Calculated properties

We ran r2SCAN+rVV10, for its lowest face on D019 InNi3 and found that its E_surf is 1.71 J/m^2 and its work function is 4.45 eV.
We ran the RPA on formation and cohesion (on r2SCAN's orbitals) on CaCu5-type Fe5Th and found that its random-phase-approximation (RPA) formation energy is -0.07 eV per atom.
When As8In7S32Ti (space group I-4) is calculated with HSE06, the theoretical bandgap energy is 1.9 eV.
We ran r2SCAN on LiO3V (100) (space group P-1) and found that its surface energy per unit area is 0.3 J/m^2.
We ran rev-vdW-DF2 on Ga2HgTe2 (space group R-3m) and found that its volume is 33 Å³ per atom.
When Bi2Ga4O9 (space group Pbam) is calculated with HSE06, the theoretical min. direct gap is 4.22 eV. Experimentally, it has a band gap of 2.75 eV (powder).
We ran r2SCAN on BrCd8Se32Zn24 (space group R3m) (no spin) and found that its volume is 24 Å³ per atom.
When Ge2Te2Se (space group Cmc21) is calculated with r2SCAN+rVV10, the volume is 26 Å³ per atom.